Computed values

With BLYP, we obtain for Mg2S3O (P21) an atomic volume of 17.4 Å^3/atom.
Calculations on BaCuAs2 (Cmcm) with HSE06 yield a formation enthalpy of -0.72 eV atom⁻¹.
Calculations on Ir3Ga2B (Pmm2) with HISS+SOC yield an atomic volume of 12.9 Å^3/atom.
Calculations on AuAlSiSe4 (I-4) with HSE06 yield a calculated minimum direct band gap of 2.559 eV and a hole effective mass (harmonic mean over directions) of 0.938 m0.
Calculations on Mg2NiGa3 (Pmm2) with PET-OMat-S (machine-learned potential) yield a formation enthalpy of -0.19 eV atom⁻¹.
Calculations on Ba6ZrSe5O3 (Fmm2) with r2SCAN yield a calculated minimum direct band gap of 2.271 eV.
Calculations on SrIr3B2 (P6/mmm) with PET-OMat-S (machine-learned potential) yield a formation enthalpy of -0.49 eV atom⁻¹.
With PBEsol, we obtain for Ga3B2As4Sb (R3m) a polycrystalline shear modulus in the Voigt-Reuss-Hill approximation of 53.78 GPa, a Young's modulus (Voigt–Reuss–Hill average) of 132.6 GPa, a stiffness matrix element C11 of 155.0 GPa, a stiffness matrix element C12 of 47.10 GPa, a stiffness matrix element C13 of 37.19 GPa and a stiffness matrix element C33 of 191.7 GPa.
Calculations on Ga6N5As (P31m) with GFN1-xTB (tight binding) yield a polycrystalline shear modulus in the Voigt-Reuss-Hill approximation of 46.24 GPa, a Young's modulus (Voigt–Reuss–Hill average) of 117.3 GPa, a stiffness matrix element C11 of 153.3 GPa, a stiffness matrix element C12 of 55.71 GPa, a stiffness matrix element C13 of 43.55 GPa and a stiffness matrix element C33 of 168.9 GPa.
Calculations on Sc2FeRuIn2 (Amm2) (+2.4% [100] uniaxial strain) with PBEsol yield an atomic volume of 17.4 Å^3/atom.
Calculations on InAl2PBi2 (P3m1) with PBEsol yield a B0 of 48 GPa.
Experiment gives CuCNS (rhombohedral beta-CuCNS, R3m) a smallest direct gap of 3.84 eV (film, UV-vis absorption). Calculations on rhombohedral beta-CuCNS (+2% [11-20] uniaxial strain) with PBEsol0 yield a calculated minimum direct band gap of 4.313 eV.